DFT results

Co2PdFe (P2_1/m) by PBEsol → mean distance from the Fe site to its 12 nearest neighbours 2.539 Å
Pb2Si4CGe5 (P3m1), at 3 GPa by rVV10 → density of states within about 0.4 eV of the Fermi level 0.368 states/eV per atom
Au3Cd (Pm-3m), at 12 GPa by SCAN → density of states within about 0.2 eV of the Fermi level 0.289 states/eV per atom
Sn2HfRuO6 (C2/m) by LAK → density of states within about 0.2 eV of the Fermi level 0.165 states/eV per atom, spin polarisation near the Fermi level -99.27 %, largest spin moment on one atom 1.400 μB
SiO2 (I4/mmm) by Vashishta (force field) → volume 17.4 Å³/atom; vs experiment: SiO2 (P3121): volume = 12.62 Å³/atom (diffraction)
K2AuAlI6 (P4/mmm), at 2 GPa by PBE → volume 36.4 Å³/atom
Rh2CoPtAl4 (Cmmm) by PBEsol → density of states within about 0.2 eV of the Fermi level 0.399 states/eV per atom, spin polarisation near the Fermi level -2.44 %, largest spin moment on one atom 0.250 μB
ordered Cd0.5Hg0.5Br2 (P-4m2) by PBE+D3(BJ) → mean electron effective mass 0.29 m_e
CuCrO2 (C2/m), biaxially strained by -1% in the (001) plane by CHGNet 0.3.0 (machine-learned potential) (remark: doubtful) → energy relative to the unstrained cell 1.182 meV/atom, mean in-plane stress, positive in tension -1.680 GPa
Pt12ZnAl3 (P4/mmm) by PBE → formation energy -0.60 eV/atom
BaCrSb2 (I4/mmm) by PET-OMat-S (machine-learned potential) → volume 31.2 Å³/atom
ordered Ga0.4Al0.6P0.6As0.4 (R3m), uniaxial strain ε = +0.75% along [0001] by PBE → theoretical band gap 1.17 eV
ZrWAlC (P-3m1), P3m1 order with 17% unlike pairs by r²SCAN → volume 15.0 Å³/atom
AlWCo4 (F-43m) by PET-OMat-S (machine-learned potential) → volume 11.8 Å³/atom
NbWMo2Ge8 (Pmmm) by LDA → density of states within about 0.4 eV of the Fermi level 0.297 states/eV per atom
HfZr2VN4 (Pmm2), AFM, alternating (010) planes by PBE → density 8.537 g/cm³, mean distance to the nearest neighbour 2.215 Å
LaAgO2 (P-6m2), (0001) in-plane biaxial strain of -4.5%, no out-of-plane cell relaxation by PBEsol+D3 (remark: doubtful: it includes the strain energy of another functional's geometry) → energy relative to the unstrained cell -6.483 meV/atom
orthorhombic PdSe2 by optB88-vdW → volume 20.9 Å³/atom; vs experiment: volume = 21.20 Å³/atom (diffraction)
rutile PtO2 by rSCAN → density of states within about 0.2 eV of the Fermi level 0.346 states/eV per atom
HfNbVWO8 (Pmmm) by HSE06 → net magnetic moment 0.27 μB/atom
orthorhombic perovskite SrZrO3 (Pnma) by rev-vdW-DF2 → theoretical smallest direct gap 3.715 eV
nevskite (BiSe), biaxially strained by -0.8% in the (0001) plane by LDA → energy relative to the unstrained cell 0.983 meV/atom, mean in-plane stress, positive in tension -0.673 GPa
BN (P-6m2) by PBE (remark: doubtful: it includes the strain energy of another functional's geometry) → energy relative to the R3m structure 0.01 meV/atom
ordered GeS0.5Se0.25Te0.25 (Pm) by rev-vdW-DF2 → lattice constant a 4.460 Å, lattice constant b 3.867 Å, lattice constant c 21.97 Å, density 4.919 g/cm³, mean distance to the nearest neighbour 2.518 Å, β of the conventional cell 90.36 °